Calculated properties

alpha-cristobalite SiO<sub>2</sub> was studied in Tersoff (force field), where its volume equals 15 Å^3/atom. When it is measured, the volume is 14.27 Å³/atom (diffraction).
Within DFT (r2SCAN), a (010)-oriented surface of ordered Ge<sub>0.75</sub>Sn<sub>0.25</sub> [P2<sub>1</sub>/m, #11] (slab thickness 6.2 Å, H-passivated) is found to have an EA of 3.2 eV.
A (100)-oriented surface of potassium lanthanum hafnium oxide (KLaHf<sub>2</sub>O<sub>6</sub>) [Imm2, #44] (t<sub>film</sub> = 8.8 Å) was studied in DFT (r2SCAN) (remark: doubtful: the cells may differ in a second way, such as a distortion that only some of them made, so their differences needn't come from the stated change), where its EA equals 2.2 eV.
Nb3CN2 [P6322] was studied in AM05, where its volume equals 11 Å^3/atom.
Within MACE-MPA-0 (machine-learned potential), C substituting for N (site 6 of 6) in InAl5N6 [P3m1] (1 in 24) is found to have a substitutional energy of 2.9 eV.
A S dopant on an As site (S<sub>As</sub>) in Mg<sub>2</sub>AsCl [P3m1, #156] (at a (0001) biaxial strain of -1.2% (ordered structure's axes), site fraction 1/9) was studied in PBE+D3 (remark: doubtful: it includes the strain energy of another functional's geometry), where its substitutional energy equals -0.6 eV.
A (101)-oriented surface of copper oxide (CuO) [P4<sub>2</sub>/mmc, #131] (t<sub>film</sub> = 10.2 Å) was studied in PW91, where its E<sub>vac</sub> − E<sub>F</sub> equals 5.6 eV. In experiments on CuO (C2/c), the work function is 5.34 eV (photoelectric threshold of semiconductor, surface possibly not fully clean).
GeSb2Se4 [R-3m] was studied in DFT-PBEsol, where its volume equals 23 Å^3/atom.